Calculated properties

| formula | space group | system | theory | remark | E_f [eV atom⁻¹] | lab value |
|---|---|---|---|---|---|---|
| ordered Ba₀.₇₅Ca₀.₂₅MgBi₂ | I4mm, #107 | - | PBEsol | - | -0.64 | - |
| BaSrAg8Zn2 | P-6m2 | - | MACE-MPA-0 (machine-learned potential) | - | -0.19 | - |
| Ge₃Si₁₁ | Cm, #8 | - | HSE06 | doubtful: it includes the strain energy of another functional's geometry | 0.01 | - |
| ScBiO₄ | P2/c, #13 | - | MACE-MPA-0+D3(BJ) (machine-learned potential) | - | -2.20 | - |
| CuInS₂ | Pna2₁, #33 | - | PET-OMat-S (machine-learned potential) | - | -0.49 | CuInS2 (I-42d): formation enthalpy -221.7 kJ/mol |
| PtSnNb₂S₈ | Pm, #6 | 2D form, 1 layer thick | LDA | doubtful: it includes the strain energy of another functional's geometry | -0.75 | - |
| Y3AgZn2 | P4/mmm | - | r2SCAN+SOC | - | -0.39 | - |
| LaAg₂Zn | R3̄m, #166 | - | rev-vdW-DF2 | doubtful: it includes the strain energy of another functional's geometry | -0.23 | - |
| FeZn₂ | I4₁/amd, #141 | - | MACE-MPA-0 (machine-learned potential) | - | 0.01 | - |
| Mo2Ru4CuAl | R-3m | - | r2SCAN | - | -0.18 | - |
| MnFe₃Co | Cm, #8 | - | HSE06 | doubtful: it includes the strain energy of another functional's geometry | 0.16 | - |
| Nb₂SC MAX phase | P6₃/mmc, #194 | - | PET-OMat-S (machine-learned potential) | - | -0.82 | - |
| NiCO₅ | P1, #1 | - | r2SCAN+rVV10 | doubtful: the run may have ended in a false, metastable or unconverged electronic or spin state | -0.85 | - |
| MgTiZn2 | Fm-3m | - | r2SCAN | - | -0.12 | - |
| Sc₆Pb₂S | P3̄m1, #164 | - | SOGGA | - | -0.69 | - |
| MgGeO₃ | Cm, #8 | - | LDA | doubtful: it includes the strain energy of another functional's geometry | -2.28 | MgGeO3 (phase not stated): formation enthalpy -1208.3 kJ/mol, or -2.5046 eV/atom (298 K) |
| ordered MoS₁.₂₅Se₀.₅Te₀.₂₅ | Pm, #6 | - | LDA | doubtful: it includes the strain energy of another functional's geometry | -0.87 | - |
| YAlO₂S | P4mm, #99 | - | MACE-MPA-0 (machine-learned potential) | - | -2.88 | - |
| Rb₂RuCl₄Br₂ | I4/mmm, #139 | - | rMS-RPBEl | - | -1.10 | - |
| Ta₅Te₂ | I4/mmm, #139 | - | r2SCAN+D3(BJ) | - | -0.22 | - |
| Ba₃WO₆ | C2/m, #12 | - | PBEsol | - | -2.75 | - |
| BeZnCd₄Te₆ | Cm, #8 | - | r2SCAN | - | -0.53 | - |
| Mg4Te3S | Amm2 | - | HSE06 | - | -1.10 | - |
| Co₂Pt₂NiAl | C2/m, #12 | - | PBEsol | - | -0.30 | - |
| Cu₂ZnSiS₃Te | Cm, #8 | - | PET-OMAD-S+D3(BJ) (machine-learned potential) | - | -0.47 | - |
| CsNaPH | P3m1, #156 | - | HSE06 | - | -0.37 | - |
| Cd₃Hg₄STe₆ | Cm, #8 | - | HSE06 | doubtful: it includes the strain energy of another functional's geometry | -0.40 | - |
| ordered Sc₂Sn₀.₇₅Ge₀.₂₅Se | R3̄m, #166 | - | r2SCAN-L | doubtful: it includes the strain energy of another functional's geometry | -1.17 | - |
| In8GaSi | P1 | - | OFR2 | doubtful: it includes the strain energy of another functional's geometry | 0.11 | - |
| MnFeAl2 | I-4m2 | - | PBEsol | - | -0.21 | - |
| TaMoReSe₆ | Cm, #8 | 2D form, 1 layer thick | BEEF-vdW | - | -0.55 | - |
| YSi2TaO8 | I-4m2 | - | PBEsol | - | -3.07 | - |